DFT results

Within r2SCAN meta-GGA, Pb2ZnSe3 (Cc) is found to have a calculated smallest direct gap of 1.602 eV.

Within SevenNet-0+D3(BJ) (machine-learned potential), Al4PAs2Sb (I-4) is found to have an elastic constant C44 of 37.91 GPa, a highest zone-centre vibration of the computed cell of 382.3 cm⁻¹, a Poisson's ratio (Hill average) of 0.329, a Vickers hardness (empirical estimate) of 4.424 GPa, a longitudinal speed of sound in a polycrystal of 5.611 km/s and a transverse speed of sound in a polycrystal of 2.832 km/s.

Rb2HfCl6 (P-3m1) (on the lattice of Rb2TiCl6) was studied in DFT (PBEsol), where its calculated band gap equals 3.96 eV.

Within DFT-LDA, LiGeNO (R3m) (remark: doubtful) is found to have a hole mass (harmonic mean over directions) of 1.202 m_e.

TiNb2CN2 (Amm2) was studied in optB88-vdW (remark: doubtful: it includes the strain energy of another functional's geometry), where its formation energy equals -1.02 eV/atom.

V2S3 (R-3c) (at 4 GPa) was studied in PBEsol+DMFT, where its largest lasting moment of a d shell in the paramagnet equals 0.635 μB, its largest instantaneous moment of a d shell equals 1.961 μB and its mass enhancement of the quasiparticles equals 1.796.

SrCaCu2Ga2 (P-3m1) was studied in optB88-vdW, where its formation energy equals -0.37 eV/atom.

Within HSE06 hybrid DFT, α-AgAlO2 (at 1.5 GPa) is found to have a calculated band gap of 2.89 eV. As measured, AgAlO2 (R-3m) at ambient pressure has an optical gap of 3.6 eV (powder, diffuse reflectance).